LiNaO2 in P4/mmm / PBE / energy of formation: -0.63 eV/atom
Al1 Ba2 O6 Ta1 in Fm-3m / SevenNet-0 (machine-learned potential) / energy of formation: -3.03 eV/atom
As6 Ga2 In5 Sb1 in R3m / PBE+D3(BJ) / energy of formation: -0.16 eV/atom
In3Ga2AlP6 in Cm / LDA / energy of formation: -0.32 eV/atom
TiNiAl2 in I4/mmm / PBE / energy of formation: -0.32 eV/atom
Al1 Mn3 in I4/mmm / PBEsol / energy of formation: -0.10 eV/atom
inverse spinel MgGa2O4 in Imma / r²SCAN (remark: doubtful: it includes the strain energy of another functional's geometry) / energy of formation: -2.42 eV/atom
Ga2 Li1 Zn1 in P2/m / r²SCAN / energy of formation: -0.13 eV/atom
In2 O3 in C2/m / PBE (remark: doubtful: it includes the strain energy of another functional's geometry) / energy of formation: -1.47 eV/atom; vs measured: In2 O3 (Ia-3): formation enthalpy = -925.8 kJ/mol (298 K, Kubaschewski thermochemical tables)
ZnSiSb2 in R3m / MACE-MPA-0 (machine-learned potential) / energy of formation: 0.08 eV/atom
ordered Ta0.5Nb0.5Co3 in P-6m2 / rSCAN (remark: doubtful: it includes the strain energy of another functional's geometry) / energy of formation: -0.05 eV/atom
ordered Sn0.5Ge0.5O2 in Cmmm / SCAN / energy of formation: -1.83 eV/atom
Ba3Mn10O17 in R-3m / PBE+U / energy of formation: -2.22 eV/atom
Ta3Ti5Si8 in Pmm2 / PBEsol (remark: doubtful: it includes the strain energy of another functional's geometry) / energy of formation: -0.49 eV/atom
C15 Au2Bi / PET-OMat-S (machine-learned potential) / energy of formation: -0.07 eV/atom
2H delafossite CuInO2 / PBEsol / energy of formation: -1.19 eV/atom
Ba1 Hf1 La2 O6 in P21/c / LDA / energy of formation: -3.68 eV/atom
SrPbZr2O6 in Pmm2 / PBEsol (remark: doubtful: it includes the strain energy of another functional's geometry) / energy of formation: -2.95 eV/atom
Au1 Li1 O1 in I4/mmm / MACE-MPA-0+D3(BJ) (machine-learned potential) / energy of formation: -1.08 eV/atom
Bi1 Ga2 N12 Sc8 Y1 in C2/m / PBEsol / energy of formation: -1.36 eV/atom
H3 Na1 Nb1 O1 in P-1 / SevenNet-l3i5 (machine-learned potential) (remark: doubtful: it relaxed to a cell whose proportions differ from the given one's by over 8%) / energy of formation: -0.59 eV/atom
Cl2 Na2 Ni3 P2 in C2/c / PBEsol / energy of formation: -0.56 eV/atom
B6 La1 in Pm-3m / PBEsol / energy of formation: -0.56 eV/atom; vs measured: formation enthalpy = -400.4 kJ/mol (298 K, solution calorimetry in Pt)
TaNb2P3 in P-6m2 / r²SCAN / energy of formation: -1.07 eV/atom
Si2 Sr1 Ti2 in P-3m1 / PBE / energy of formation: -0.21 eV/atom
Hf1 Nb1 O6 Sn1 in Imm2 / MACE-MPA-0 (machine-learned potential) / energy of formation: -2.57 eV/atom
NaLaBiI in P4/mmm / PBE+D3 / energy of formation: -1.23 eV/atom
Ag1 O8 Ta3 in Pmmn / PBEsol / energy of formation: -2.51 eV/atom
Re1 Se4 W1 in P-6m2 / MACE-MPA-0 (machine-learned potential) (remark: doubtful: it includes the strain energy of another functional's geometry) / energy of formation: -0.30 eV/atom
SnMoSe4 in P3m1 / MS2 (remark: doubtful: it includes the strain energy of another functional's geometry) / energy of formation: -0.29 eV/atom
Mo3 Nb1 S8 in P-6m2 / r2SCAN+D3(BJ)-ATM (remark: doubtful: it includes the strain energy of another functional's geometry) / energy of formation: -1.10 eV/atom
In1 N1 in P63/mmc / PBE+D4 (remark: doubtful: it includes the strain energy of another functional's geometry) / energy of formation: 0.30 eV/atom; vs measured: In1 N1 (P63mc): formation enthalpy = -4.8 kcal/mol (298 K)